First-principles data

Experimentally, Sn2Rh (I4/mcm) has a volume of 19.37 Å³/atom (diffraction).
Task: estimate the SCAN result for cubic Sn2Rh in Fm-3m.
Answer: volume 21.0 Å³ per atom

Task: estimate the N12 result for LaGa3Al4 in P4/mmm.
Answer: volume 19.2 Å³ per atom

Q: What does r²SCAN give for tetragonal WCaSe2O2 in I41?
A: The volume is 20.1 Å³ per atom.

Task: estimate the LDA result for monoclinic BiSbAlS4I in Cm.
Answer: volume 24.1 Å³ per atom

Task: estimate the SevenNet-0 (machine-learned potential) result for orthorhombic V3Ta2 in Fmmm (at a pressure of 8 GPa).
Answer: volume 14.7 Å³ per atom

Q: What does PBEsol give for SrAg2Au2 in I4/mmm?
A: The volume is 21.9 Å³ per atom.

Q: What does r²SCAN give for MnInGaTe4 in I-4 (remark: not the ground state)?
A: The volume is 33.4 Å³ per atom.

Q: What does PBEsol give for LiTl4F5 in I4/m?
A: The volume is 17.7 Å³ per atom.

Task: estimate the PBEsol result for tetragonal SnNi8 in I4/mmm.
Answer: volume 11.3 Å³ per atom

Q: What does HSE06 give for monoclinic LaHS2 in P21/m?
A: The volume is 22.4 Å³ per atom.

In the lab, Ru (P63/mmc) shows a volume of 13.57 Å³/atom (diffraction).
Task: estimate the r2SCAN-L result for orthorhombic Ru in Fmm2.
Answer: volume 13.9 Å³ per atom

Q: What does LDA give for tetragonal ZnCd2Se2Te in I-4m2?
A: The volume is 27.3 Å³ per atom.